Computed values

## CdSe (P63/mmc), started as NiAs type
LDA results
volume per atom: 22.3 Å^3/atom
observed: CdSe (P63mc): volume 28.05 Å³/atom (diffraction)

## PbSb2O6 (P-31m), -3% biaxial strain in the (0001) plane
r2SCAN results
length of lattice vector a: 5.158 Å
c lattice constant: 5.597 Å
crystallographic density Dx: 7.039 g/cm³
⟨dNN⟩: 2.041 Å
shortest center-to-vertex distance in the Sb coordination polyhedron: 1.977 Å
longest Sb bond length in the first coordination shell: 1.977 Å
observed: unstrained PbSb2O6 (P-31m): a = 5.295, c = 5.372 Å (single crystal, single-crystal X-ray diffraction)